How well do first-principles methods describe LiZnN (F-43m)?

Formation energy: calculated: DFT (PBE) -0.262 eV/atom; BEEF-vdW -0.243 eV/atom; r2SCANh -0.397 eV/atom; rVV10 -0.345 eV/atom; vdW-DF-cx -0.352 eV/atom; DFT-LDA -0.525 eV/atom; SCAN -0.383 eV/atom; PBE0 -0.31 eV/atom; DFT (PBEsol) -0.355 eV/atom; revPBE -0.155 eV/atom; vdW-DF2 -0.354 eV/atom; r2SCAN meta-GGA -0.389 eV/atom; HSE06 hybrid DFT -0.301 eV/atom; optB86b-vdW -0.382 eV/atom | experiment: -137 kJ/mol, or -0.475 eV/atom (formation enthalpy, powder, high-temperature oxide melt drop solution calorimetry)
Band gap: calculated: rev-vdW-DF2 0.63 eV; PBE0 2.55 eV; HSE06 hybrid DFT 1.90 eV; MVS 1.44 eV; DFT-LDA 0.95 eV; r2SCAN with spin-orbit coupling, on the r2SCAN structure 1.04 eV; GW (G₀W₀@PBEsol) 1.48 eV; DFT (PBE) 0.53 eV; r2SCAN meta-GGA 1.05 eV; DFT (PBEsol) 0.68 eV; GW (G₀W₀@r2SCAN) 2.00 eV; r2SCAN+D3(BJ) 1.13 eV; CAM-B3LYP, on the r2SCAN structure 4.85 eV; GW (G₀W₀@PBE) 1.39 eV | experiment: 1.91 eV (at an unstated temperature); 1.98 eV (photoacoustic spectroscopy)
Volume: calculated: PET-OMAD-S+D3(BJ) (machine-learned potential) 9.181 Å³/atom; r2SCAN meta-GGA 9.61 Å³/atom; DFT (PBE) 9.959 Å³/atom; r2SCANh 9.52 Å³/atom; HSE06+D3 9.16 Å³/atom; DFT-LDA 9.181 Å³/atom; r2SCAN+D3 9.4 Å³/atom; HSEsol 9.34 Å³/atom; PBE0 9.6 Å³/atom; revPBE+D3 9.33 Å³/atom; vdW-DF2 10.6 Å³/atom; DFT (PBEsol) 9.56 Å³/atom; revPBE+D3(BJ) 9.306 Å³/atom; HSE06 hybrid DFT 9.61 Å³/atom | experiment: 9.67 Å³/atom (diffraction)